Simulation summary

With PBE, we obtain for Co2Si (space group Fm-3m, no. 225) a cell volume per atom of 12.2 Å3/atom. When Co2Si (Pnma) is measured, the volume is 10.89 Å³/atom (diffraction).
Calculations on CaCO3 (space group Ama2, no. 40) (at 10 GPa) with PET-OMat-S (machine-learned potential) yield a cell volume per atom of 10.9 Å3/atom. In the lab, CaCO3 (Ama2) at ambient pressure shows a volume of 12.22 Å³/atom (diffraction).